Within DFT-PBE, ordered Sn$_{0.4}$Ge$_{0.2}$Si$_{0.4}$ (#160) is found to have a unit-cell parameter a of 4.190 Å, a unit-cell parameter c of 53.12 Å, a mass per unit volume of 4.519 g/cm3 and an average distance from each atom to its closest neighbor of 2.549 Å.
O$_6$PbSnSrTi (#25) was studied in DFT (LDA), where its unit-cell parameter a equals 5.557 Å, its unit-cell parameter b equals 5.566 Å, its unit-cell parameter c equals 4.043 Å, its mass per unit volume equals 7.401 g/cm3, its average distance from each atom to its closest neighbor equals 2.046 Å and its minimum first-shell coordination distance d$_{min}$ of Sr equals 2.638 Å.
Within PBE+U, Eu$_3$Ir$_4$Pb$_4$ (#217) is found to have a unit-cell parameter a of 8.317 Å.
C54 TiSi2 (Fddd) was studied in DFT (LDA), where its unit-cell parameter a equals 4.735 Å, its unit-cell parameter b equals 8.137 Å, its unit-cell parameter c equals 8.444 Å, its mass per unit volume equals 4.248 g/cm3, its average distance from each atom to its closest neighbor equals 2.508 Å and its minimum first-shell coordination distance d$_{min}$ of Si equals 2.503 Å. Measurements on TiSi2 (Fddd) find a = 4.8, b = 8.268, c = 8.552 Å (diffraction, on the paper's own axes) and a density of 3.9 g/cm³ (orthorhombic).
Within DFT-PBE, LaNiP (#194) is found to have a unit-cell parameter a of 4.024 Å and a unit-cell parameter c of 16.41 Å.
C-type O$_3$Y$_2$ was studied in DFT-PBEsol, where its unit-cell parameter a equals 10.54 Å, its mass per unit volume equals 5.119 g/cm3, its average distance from each atom to its closest neighbor equals 2.241 Å and its shortest distance between yttrium and a neighbouring atom equals 2.238 Å. When it is measured, a = 10.62 Å (D5_3 (bixbyite type), diffraction) and the density is 5.033 g/cm³ (cubic).
Within DFT-PBE, AuCuPb4Sn4 (C2) (+1% biaxial strain in the (001) plane) is found to have a unit-cell parameter a of 6.896 Å, a unit-cell parameter b of 12.04 Å, a unit-cell parameter c of 6.675 Å, a mass per unit volume of 9.373 g/cm3, an average distance from each atom to its closest neighbor of 2.865 Å and a minimum first-shell coordination distance d$_{min}$ of Sn of 2.755 Å.
B$_2$Mn$_3$O$_{12}$Sr$_3$ (#189) was studied in PBE+U, where its unit-cell parameter a equals 8.553 Å and its unit-cell parameter c equals 3.772 Å.
BInP$_2$ (#160) (-1.5% biaxial strain in the (10-10) plane) was studied in DFT-PBE, where its unit-cell parameter a equals 3.709 Å, its unit-cell parameter c equals 37.17 Å, its mass per unit volume equals 4.281 g/cm3, its average distance from each atom to its closest neighbor equals 2.154 Å, its minimum first-shell coordination distance d$_{min}$ of In equals 2.432 Å and its distance from indium to the furthest atom in its first coordination sphere equals 2.517 Å.
Within DFT (r2SCAN), B2NAs (P-4m2) (-1% biaxial strain in the (110) plane) is found to have a unit-cell parameter a of 2.984 Å, a unit-cell parameter c of 4.236 Å, a mass per unit volume of 4.867 g/cm3, an average distance from each atom to its closest neighbor of 1.775 Å, a minimum first-shell coordination distance d$_{min}$ of As of 1.967 Å and a distance from arsenic to the furthest atom in its first coordination sphere of 1.967 Å.
PtSnZr (#216) was studied in DFT-PBEsol, where its unit-cell parameter a equals 6.336 Å, its mass per unit volume equals 10.57 g/cm3 and its average distance from each atom to its closest neighbor equals 2.744 Å.
Within DFT-PBEsol, BiFe$_2$O$_6$Ti (#146) (-1.6% uniaxial strain along [0001]) is found to have a unit-cell parameter a of 5.294 Å, a unit-cell parameter c of 13.83 Å, a mass per unit volume of 6.894 g/cm3, an average distance from each atom to its closest neighbor of 1.986 Å, a minimum first-shell coordination distance d$_{min}$ of Fe of 1.952 Å and a distance from iron to the furthest atom in its first coordination sphere of 2.149 Å.
CoRh (#6) was studied in DFT-PBEsol, where its unit-cell parameter a equals 4.480 Å, its unit-cell parameter b equals 2.607 Å, its unit-cell parameter c equals 6.252 Å, its mass per unit volume equals 11.04 g/cm3, its average distance from each atom to its closest neighbor equals 2.498 Å and its conventional unit cell angle β equals 90.47 degrees.
orthorhombic H$_2$Yb was studied in DFT-PBEsol (remark: doubtful), where its unit-cell parameter a equals 5.626 Å and its unit-cell parameter b equals 3.480 Å. When H2Yb (Pnma) is measured, a = 5.871, b = 3.561, c = 6.763 Å (diffraction, on the paper's own axes).
Within DFT-PBE, C$_3$Ge$_2$Si$_5$ (#119) (at 3 GPa) is found to have a unit-cell parameter a of 3.342 Å, a unit-cell parameter c of 24.78 Å, a mass per unit volume of 3.861 g/cm3, an average distance from each atom to its closest neighbor of 2.048 Å, a minimum first-shell coordination distance d$_{min}$ of C of 1.944 Å and a distance from carbon to the furthest atom in its first coordination sphere of 1.957 Å.
GeSb$_2$SeTe$_3$ (#8) was studied in rev-vdW-DF2, where its unit-cell parameter a equals 27.28 Å, its unit-cell parameter b equals 4.216 Å, its unit-cell parameter c equals 7.296 Å, its mass per unit volume equals 6.177 g/cm3, its average distance from each atom to its closest neighbor equals 2.904 Å and its conventional unit cell angle β equals 94.62 degrees.